First-principles data

| compound | space group | case | functional | remark | result | measured |
|---|---|---|---|---|---|---|
| ZrCs₄Te₄ | C2/c | - | r2SCAN | - | net magnetic moment μ 0.00 μB/atom | - |
| CdHo | Pm3̄m | (211)-oriented surface | r2SCAN | - | E_vac − EF 3.43 eV | - |
| In2TeSe | R3m | - | DD-RSH-CAM with spin-orbit coupling | - | calculated bandgap difference (lowest direct − fundamental, DD-RSH-CAM) 0.01 eV | - |
| MnZrSi | Pnma | (210)-oriented surface | r2SCAN | on (210), with the saddle 0.02 eV below the gas | r2SCAN NH₃(g) dissociative chemisorption barrier 0.00 eV | - |
| AlZr₅Sb₃ | P6₃/mcm | (213̄0)-oriented surface | r2SCAN | - | E_vac − EF 3.82 eV | - |
| Mg3Mn4Si4 | Immm | - | r2SCAN | - | shear modulus μ 40 GPa; Young's modulus 102 GPa | - |
| Cs2CaCl4 | I4/mmm | - | r2SCAN | - | net magnetic moment μ 0.00 μB/atom | - |
| Co₂ScB₂ | I4/mmm | - | r2SCAN | - | cell volume per atom 10.1 Å³/atom | - |
| CsCl-type AgLa | - | - | r2SCAN | - | crystal density 7.37 g cm⁻³; formation energy with respect to competing phases 8 meV/atom; cohesive energy of the solid 3.66 eV atom⁻¹; DOS at the Fermi level 0.75 per eV per atom | - |
| MgCrO4 | C2/m | - | r2SCAN | - | electronic part of the relative permittivity (εel) 3.38; lowest optical phonon frequency at Γ 40 cm^-1; maximum phonon frequency ω_max at Γ (with NAC) 1087 cm^-1 | - |
| Sn₃CoZn₄P₁₆O₄₈ | P1 | - | r2SCAN | - | formation enthalpy -2.12 eV atom⁻¹ | - |
| Al₅₃InN₅₄ | R3 | - | r2SCAN | - | crystal density 3.37 g cm⁻³; formation energy with respect to competing phases 6 meV/atom; cohesive energy of the solid 5.78 eV atom⁻¹ | - |
| AgCsSe₄ | P2₁2₁2₁ | (014)-oriented surface | r2SCAN+rVV10 | - | surface formation energy 0.30 J/m² | - |
| Cu2CdSiTe3S | Cm | - | derived from HSE06, and from the study of doping limits (r2SCAN+rVV10, against HSE06's band edges) | - | Fermi energy range ΔEF between the two doping limits 0.70 eV | - |
| GaNb₆C₄ | Cmcm | (130)-oriented surface | r2SCAN | - | surface formation energy 1.88 J/m² | - |
| TaTi₂C₃ | Immm | (130)-oriented surface | r2SCAN | on (130), O next to Ta, H to C | adsorption energy ΔE_ads of H₂O dissociated into neighboring fragments, calculated with r2SCAN -0.77 eV | - |
| HgAg₂GeTe₂S₂ | C2 | - | an optimally tuned hybrid (PBE-based) | - | tuned short-range exact-exchange mixing parameter 27.7 %; spread of the WF selected for tuning 3.36 Å² | - |
| WTiB₂ | Amm2 | - | r2SCAN | - | crystal density 10.27 g cm⁻³; formation energy with respect to competing phases 11 meV/atom; cohesive energy of the solid 7.08 eV atom⁻¹; DOS at the Fermi level 0.18 per eV per atom | - |
| Cu₃Ca₂ | Cmcm | - | r2SCAN | - | cell volume per atom 21.1 Å³/atom | - |
| SnVRh₂ | I4/mmm | - | r2SCAN | - | minimum site-exchange energy of two unlike atoms 1.27 eV | - |
| fcc Nd | Fm-3m | (110) surface | r2SCAN | - | surface formation energy 0.92 J/m² | - |
| ZnHgMg₂Se₄ | I4̄2m | - | HSE06 | - | formation enthalpy -1.00 eV atom⁻¹ | - |
| rock-salt MgS | Fm-3m | - | r2SCAN | - | crystal density 2.67 g cm⁻³; formation energy with respect to competing phases -843 meV/atom; cohesive energy of the solid 4.00 eV atom⁻¹ | density 2.68 g/cm³ (cubic, 298 K), cohesive energy 4.04 eV per atom (with the zero-point energy taken out) |
| CaMg3Si4O12 | C2 | - | G₀W₀@r2SCAN | - | smallest direct bandgap in single-shot GW (G₀W₀) with spin–orbit effects 8.30 eV; calculated Eg,dir − Eg (G0W0+SOC) 0.00 eV | - |